- C6H6BrN (P21/m), at 6 GPa: LDA electron band mass 2.48 mₑ
- brookite TiO2 (Pbca): WC electron band mass 1.28 mₑ; vs observed: TiO2 (anatase, I41/amd): electron mass = 1 m_e (approximate)
- Hf2Zr2Al3 (P6/mmm), +2% equibiaxial strain in (0001), other strain components zero: LDA average DOS within approximately ±0.2 eV of the Fermi level 0.531 states/eV per atom
- CoNi2Ag3Pt6 (Pm): EAM (force field) volume per atom 14 Å³ per atom
- Mg2Cu4SiGeS6Se2 (Cm), P = 15 GPa: r²SCAN longest Mg–neighbour distance in the first coordination sphere 2.507 angstrom, dilatation ΔV/V -14.94 %
- PtP (R-3m), -4.5% equibiaxial strain in (0001), other strain components zero: LDA average DOS within approximately ±0.2 eV of the Fermi level 0.551 states/eV per atom, mean Fermi velocity ⟨vF⟩ 5.719 10⁵ m/s
- LiAlSe2 (lithium aluminum diselenide) (I-42d): HSE12 calculated bandgap energy 4.3 eV; vs observed: LiAlSe2 (Pna21): band gap = 3.6 eV (powder, optical band gap)
- K2SI3Br3 (Fmm2), +2.4% equibiaxial strain in (001), other strain components zero: rMS-RPBEl (remark: doubtful) hole effective mass (harmonic mean over directions) 0.955 mₑ
- Ca2Cu (Pnma): PET-OMat-S (machine-learned potential) ΔEf -0.1 eV per atom
- Sr5Ag (P4/mmm), -2% (100) biaxial strain: PET-MAD-S 1.6 (machine-learned potential) volume per atom 45 Å³ per atom
- CrFePt2 (Pmmn): PBEsol (remark: doubtful) net magnetization 0.3 μB per atom
- C40 chromium disilicide (P6_222), under uniaxial strain of +2% in the [11-20] direction, other dimensions fixed: HSE06 calculated bandgap energy 1.4 eV; vs observed: unstrained CrSi2 (C40, P6222): band gap = 0.35 eV (thermal gap, resistivity and Hall effect)
- NaNCO (R3m), +1.2% biaxial strain in the (0001) plane: PBEsol hole effective mass (harmonic mean over directions) 2.495 mₑ, strain-induced change in total energy 0.251 meV/atom, average of the two in-plane principal stresses (tension taken as positive) 0.444 GPa
- MoSeTe (Pm), -1.5% (001) biaxial strain: r2SCAN+D3(BJ) a-axis lattice constant 5.984 angstrom, cell length b 3.340 angstrom, unit-cell parameter c 13.81 angstrom, theoretical density 7.283 g/cm^3, average nearest-neighbor distance ⟨dNN⟩ 2.617 angstrom, smallest first-neighbour distance of molybdenum 2.514 angstrom
- PbI2 (lead diiodide), 2D form, isotropic in-plane strain of -0.5%: r²SCAN average nearest-neighbor distance ⟨dNN⟩ 3.253 angstrom, thickness t measured between outermost atomic centres 3.753 angstrom, smallest first-neighbour distance of lead 3.253 angstrom, longest Pb–neighbour distance in the first coordination sphere 3.253 angstrom
- SrBi2TiO6 (R3), at 3 GPa: TPSSh calculated bandgap energy 3.7 eV
- CsKCu2C4 (P4/mmm), +1.5% biaxial strain in the (001) plane: HSE06 calculated bandgap energy 3.1 eV
- PdSn3P4 (Amm2): r²SCAN volume per atom 24 Å³ per atom
- CdZn4Se3Te2 (Cm), +1.6% (001) biaxial strain: PBEsol volume per atom 26 Å³ per atom
- NbAu6Ag (C2/m): optPBE-vdW average DOS within approximately ±0.2 eV of the Fermi level 0.490 states/eV per atom
- A15 Mo3Pt, P = 10 GPa: HSE12s calculated bandgap energy 0.0 eV; vs observed: Mo3Pt (A15, Pm-3n) at ambient pressure: band gap = 0 eV (a metal, no gap)
- AuSi6F5 (Cmcm): HSE06+D3(BJ) calculated direct band gap 0.726 eV, hole effective mass (harmonic mean over directions) 0.386 mₑ, median optical excitation energy 2.158 eV
- ZrTi2WC4 (C2/m): vdW-DF-cx average DOS within approximately ±0.2 eV of the Fermi level 0.317 states/eV per atom
- CaMgCu2As2 (P-3m1), on the lattice of CaMgCu2P2: PBEsol average DOS within approximately ±0.2 eV of the Fermi level 0.085 states/eV per atom